Simulation summary

When the (111) face of Mg$_{2}$Sc$_{6}$N (magnesium scandium nitride) (No. 225) (t$_{film}$ = 5.2 Å) is calculated with HSE06, the calculated band gap is 0.00 eV. When the (110) intermetallic Mg$_{2}$RhAu surface (No. 225) (t$_{film}$ = 6.7 Å) is calculated with r2SCAN, the density of states within about 0.2 eV of the Fermi level is 0.420 states/eV per atom. When BaCdCu$_{4}$O$_{6}$ (barium cadmium copper oxide) (No. 12) is calculated with PBEsol (remark: doubtful: it relaxed to a cell whose proportions differ from the given one's by over 8%), the volume is 13.2 Å³ per atom. We ran PBEsol on Mg2PbCu2In2 (C2/m) and found that its density of states within about 0.4 eV of the Fermi level is 0.366 states/eV per atom. When $\mathrm{Br_{Te}}$ in NiAs-type PdTe (site fraction 1/16) is calculated with optB88-vdW (remark: doubtful: it includes the strain energy of another functional's geometry), the substitution energy is -0.05 eV. We ran r2SCAN on intermetallic Ti$_{2}$Ir$_{2}$In (No. 127) and found that its density of states within about 0.4 eV of the Fermi level is 0.617 states/eV per atom. When Sr$_{3}$Ca$_{3}$HfO$_{8}$ (strontium calcium hafnium oxide) (No. 12) is calculated with MACE-MPA-0 (machine-learned potential), the bulk modulus is 92 GPa. We ran PBEsol on Rb$_{2}$PdH$_{2}$ (rubidium palladium hydride) (No. 139) and found that its formation energy is -0.22 eV per atom. We ran HSE06 on Cs$_{2}$WO$_{2}$F$_{4}$ (No. 12) and found that its lattice constant a is 11.16 Å, its lattice constant b is 6.277 Å, its lattice constant c is 5.153 Å, its density is 5.134 g/cm³, its mean distance to the nearest neighbour is 2.166 Å and its β of the conventional cell is 92.40 °. We ran LDA on the (101) surface of TaCo8 (I4/mmm) (9.6 Å film) and found that its magnetic moment is 1.13 μB per atom. When MgY2Al (P4/mmm) is calculated with r2SCAN, the density of states within about 0.4 eV of the Fermi level is 0.657 states/eV per atom. When the (110) surface of Y2PtIn (P4/mmm) (7.5 Å film) is calculated with HSE06 (remark: doubtful: it includes the strain energy of another functional's geometry), the surface energy is 1.03 J/m². When $\mathrm{Hf_{Zr}}$ in Sc$_{2}$ZrS$_{3}$ (scandium zirconium sulfide) (No. 194) (site fraction 1/6) is calculated with PBEsol, the substitution energy is 0.47 eV. We ran BEEF-vdW on the (10-11) face of Ti$_{2}$N (titanium nitride) (No. 162) (t$_{film}$ = 12.9 Å) (remark: doubtful: it includes the strain energy of another functional's geometry) and found that its surface energy is 2.26 J/m². When the (001) face of Ba$_{2}$InTe$_{4}$ (barium indium telluride) (No. 11) (t$_{film}$ = 9.3 Å) is calculated with r2SCAN (remark: doubtful), the work function is 3.22 eV. We ran vdW-DF-cx+U+SOC on intermetallic EuPt$_{2}$ (No. 227) and found that its density of states within about 0.4 eV of the Fermi level is 0.633 states/eV per atom, its largest spin moment on one atom is 6.707 μB and its largest orbital moment on one atom, in size is 0.063 μB. In the lab, it shows an ordered moment of 7 μB (single crystal, for Eu, magnetization). We ran LDA on $\mathrm{Te_{Se}}$ (site 1 of 3) in TaSn$_{2}$S$_{3}$Se$_{3}$ (No. 156) (site fraction 1/12) and found that its density of states within about 0.4 eV of the Fermi level is 0.285 states/eV per atom. We ran r2SCAN on a (100) slab of YRh$_{2}$B$_{2}$C (thickness ~8 Å, Ir replacing the outermost Rh atoms) and found that its work function is 4.60 eV. We ran MACE-MPA-0 (machine-learned potential) on Mg substituting for Cu in CuAl2O4 (I41/amd) (1 in 4) and found that its substitution energy is -5.11 eV. We ran r2SCAN on the (010) intermetallic La$_{2}$IrPd surface (No. 38) (t$_{film}$ = 5.9 Å) and found that its surface energy is 1.23 J/m². When the (110) face of Zr$_{2}$Ta$_{3}$C$_{5}$ (zirconium tantalum carbide) (No. 139) (t$_{film}$ = 9.1 Å) is calculated with PBEsol, the density of states within about 0.2 eV of the Fermi level is 0.237 states/eV per atom. We ran rVV10 on Sc4SeS3Te2 (Cm) (remark: doubtful: the gap is so narrow that the bands may be inverted) and found that its electron effective mass is 0.54 electron masses. We ran PBEsol on a neutral missing W atom (v_W) (5-fold site) in CrO12TeW2 (#1) (32-atom cell) and found that its net spin moment of the cell is 6 μB and its largest spin moment on one atom is 1.322 μB. When the (100) intermetallic La$_{3}$Bi$_{7}$ surface (No. 65) (t$_{film}$ = 9.7 Å) is calculated with r2SCAN, the work function is 4.06 eV. When the (11-20) intermetallic Ca$_{2}$MgIn$_{6}$ surface (No. 164) (t$_{film}$ = 9.6 Å) is calculated with PBEsol, the work function is 3.96 eV. We ran SCAN on $\mathrm{Nb_{Al}}$ (site 3 of 5) in intermetallic TiAl$_{3}$ (No. 139) (doped with 8.33% niobium) and found that its density of states within about 0.4 eV of the Fermi level is 0.402 states/eV per atom. We ran HSE06 on $\mathrm{Sn_{Pd}}^{0}$ (site 1 of 3) in Sr$_{2}$Pd$_{4}$Sn$_{3}$As (strontium palladium tin arsenide) (No. 115) (cell size N$_{atoms}$ = 30) and found that its density of states within about 0.4 eV of the Fermi level is 0.393 states/eV per atom. We ran HSE06 on the (100) face of MoMn$_{2}$B$_{4}$ (molybdenum manganese boride) (No. 71) (t$_{film}$ = 6.0 Å) and found that its magnetic moment is 0.83 μB per atom. We ran PBEsol on $\mathrm{Na_{Pb}}$ (site 1 of 2) in Pb$_{3}$O$_{4}$ (lead oxide) (No. 55) (site fraction 1/12) and found that its calculated widest gap near the Fermi level is 0.433 eV and its calculated gap between filled and empty levels is 0.000 eV. Measurements on Pb3O4 (P42/mbc) find a band gap of 2.1 eV (n-type). We ran HSE03 on $\mathrm{Li_{Ni}}$ (site 2 of 2) in intermetallic CoNi$_{3}$Al$_{4}$ (No. 47) (site fraction 1/12) (remark: doubtful: the cells may be in different spin or electronic states, so their differences needn't come from the stated change) and found that its density of states within about 0.4 eV of the Fermi level is 0.248 states/eV per atom and its net spin moment of the cell is 7.652 μB. We ran LDA on the (11-20) surface of MoRhCo2 (P3m1) (8.0 Å film) (remark: doubtful: it includes the strain energy of another functional's geometry) and found that its surface energy is 3.04 J/m². When the (11-20) surface of RuCo5Ni (R3m) (3.8 Å film) is calculated with PBEsol, the magnetic moment is 1.40 μB per atom.